First-principles data

MnGaAl (space group P42/mmc)
functional: AM05
volume: 15.4 Å³ per atom

antifluorite dilithium oxide, +1% uniaxial strain along [001]
functional: WC
energy relative to the unstrained cell: 0.458 meV/atom
uniaxial stress, positive in tension: 1.948 GPa

KNbO3 (space group Amm2)
functional: GGA-PBEsol
remark: without LO-TO splitting
top optical phonon: 576 cm⁻¹
experiment: highest zone-centre phonon = 602 cm⁻¹ (orthorhombic perovskite, ceramic, 300 K, Raman scattering)

Zn2RuY3 (space group P4/mmm)
functional: PBEsol+DMFT
largest lasting moment of a d shell in the paramagnet: 0.077 μB
largest instantaneous moment of a d shell: 1.448 μB
mass enhancement of the quasiparticles: 1.024

LuScAsTe (space group R3m)
functional: HSE
calculated band gap: 0.00 eV

Bi2ZnSr2 (space group Cmc2_1)
functional: PET-OMat-S (machine-learned potential)
remark: without LO-TO splitting
top optical phonon: 140 cm⁻¹

SrBaTe2 (space group R-3m), +3% uniaxial strain along [11-20]
functional: GGA-PBEsol
static permittivity: 12.4

V2S3Te (space group P3m1)
functional: r2SCAN+rVV10+SOC
net moment: 0.39 μB per atom

Ga5P4Sb (space group R3m)
functional: PET-OMat-S (machine-learned potential)
energy of formation: -0.31 eV per atom

SnPb7Te8 (space group Fm-3m)
functional: HSE
calculated smallest direct gap: 0.773 eV

Tl2LaAcSe2S2 (space group P2/m)
functional: HSE12s
longitudinal speed of sound in a polycrystal: 3.188 km/s
transverse speed of sound in a polycrystal: 1.788 km/s
elastic Debye temperature: 186.5 K

RhW (space group P4/mmm)
functional: GGA-PBEsol
density of states within about 0.2 eV of the Fermi level: 0.483 states/eV per atom
mean Fermi velocity: 7.339 10⁵ m/s
shear modulus (Hill average): 170.4 GPa
Young's modulus (Hill average): 435.0 GPa
elastic constant C11: 651.3 GPa
elastic constant C12: 107.0 GPa